compound; space group; experiment; theory; result
Ba3AlP3; Cmce, No. 64; -; r2SCAN; "shear elastic modulus 20 GPa; E 53 GPa"
perovskite YRuO3; -; -; r2SCAN; formation energy per atom -2.4 eV/atom
ScFe4Si2; Pnnm; -; r2SCAN; "shear elastic modulus 81 GPa; E 204 GPa"
Zr2CuAs; P2_1/m, No. 11; -; r2SCAN; theoretical electronic band gap 0.0 eV
Ni6Pt5; P1; -; r2SCAN; "largest atom-resolved magnetic moment 0.99 μB; net magnetization 0.57 T; unsigned degree of spin polarisation at E_F 57 %; ferromagnetic stabilization energy relative to the lowest competing magnetic order 50 meV per magnetic atom"
NaGaSe2; I4/mcm, No. 140; -; HSE06; theoretical electronic band gap 2.6 eV
LaTi6O12; C2/m, No. 12; -; r2SCAN; formation energy per atom -3.3 eV/atom
(121) CaFeO3 surface; Pnma, No. 62; -; r2SCAN; electron work function 5.8 eV
ordered CaSe0.8S0.2; Immm, No. 71; -; r2SCAN; "shear elastic modulus 37 GPa; E 91 GPa"
Fe2Ni3; C2/m, No. 12; Fe0.4Ni0.6 (alloy, Fm-3m): saturation moment per atom 1.5 μB (magnetisation); r2SCAN; "largest atom-resolved magnetic moment 3.03 μB; net magnetization 1.67 T; unsigned degree of spin polarisation at E_F 59 %; ferromagnetic stabilization energy relative to the lowest competing magnetic order 88 meV per magnetic atom"
La4Ir6O19; I23; -; r2SCAN; bulk elastic modulus 137 GPa
LiGe2N3; Cmc21; -; r2SCAN; bulk elastic modulus 136 GPa